{"formula": "rhombohedral Pd3Cu2In2", "sg": "#166", "case": "-1% biaxial strain in the (0001) plane", "xc": "HSEsol", "cell volume per atom [Å3/atom]": 15}
{"formula": "Sr3In4O9", "sg": "R32", "xc": "SevenNet-l3i5 (machine-learned potential)", "cell volume per atom [Å3/atom]": 15}
{"formula": "rhombohedral Ca4N2HBr", "sg": "#166", "xc": "r2SCAN", "cell volume per atom [Å3/atom]": 18}
{"formula": "orthorhombic Ge3Si2C3", "sg": "#42", "xc": "PBEsol", "cell volume per atom [Å3/atom]": 13}
{"formula": "tetragonal WIrNi2Ge2", "sg": "#99", "xc": "PBEsol", "cell volume per atom [Å3/atom]": 13}
{"formula": "Ag3Rh3Ir6Al4", "sg": "Cm", "xc": "PET-OMAD-S (machine-learned potential)", "cell volume per atom [Å3/atom]": 14}
{"formula": "rhombohedral Mg2LaBiO6", "sg": "#146", "case": "R3 order with 100% unlike pairs", "xc": "MACE-MPA-0 (machine-learned potential)", "cell volume per atom [Å3/atom]": 13}
{"formula": "orthorhombic Fe6In2SnPb3", "sg": "#44", "case": "at 3 GPa", "xc": "PBEsol", "remark": "not the ground state", "cell volume per atom [Å3/atom]": 18}
{"formula": "Hf2GaAl3", "sg": "R-3m", "xc": "r²SCAN+SOC", "cell volume per atom [Å3/atom]": 17}
{"formula": "NiAs-type NbS", "xc": "PET-MAD-S 1.6 (machine-learned potential)", "cell volume per atom [Å3/atom]": 16, "experiment": "volume 15.42 Å³/atom (diffraction)"}
{"formula": "Nb4W5Mo", "sg": "P4/mmm", "xc": "PET-OMat-S (machine-learned potential)", "cell volume per atom [Å3/atom]": 17}
{"formula": "hexagonal HfZrAsP", "sg": "#187", "xc": "LDA", "cell volume per atom [Å3/atom]": 18}